First-principles data

ordered Hf0.5Ti0.5Ge(010) surface (Amm2, No. 38), 5.6 Å film; DFT (LDA); E_vac − EF: 4.31 eV
GeSi9 (Cm), neutral Ge-on-Si antisite (site 1 of 9), 30-atom cell; HSE06@PBE (remark: doubtful: the k-points may have missed a band edge, or a crossing of bands); calculated largest gap near EF: 1.239 eV; calculated gap between the highest occupied and lowest unoccupied levels: 1.239 eV
Y2ScInN4 (R-3m, No. 166), Sc-site Hf, 1 in 4; MACE-MPA-0 (machine-learned potential); energy of substitution: -0.38 eV
NbWAl10 (P312, No. 149), neutral Al vacancy (site 3 of 5), 36-atom cell, from the pure elements; SCAN (remark: doubtful: it includes the strain energy of another functional's geometry); formation enthalpy: 2.29 eV
β-TaNO(001) surface, 7.7 Å film; DFT-r2SCAN; calculated band-gap energy: 2.19 eV [experiment: bulk TaNO (P21/c): band gap = 2.4 eV (powder, diffuse reflectance)]
TaCo2Al(110) surface (P4/mmm, No. 123), 7.9 Å film; PET-OMat-S (machine-learned potential); surface formation energy: 2.22 J/m²
rutile hafnium dioxide(100) surface, 4.9 Å film; DFT-PBE; surface formation energy: 1.17 J/m²
PtSSe (P-3m1); DFT (LDA); density of states within about 0.4 eV of the Fermi energy: 0.221 states/eV per atom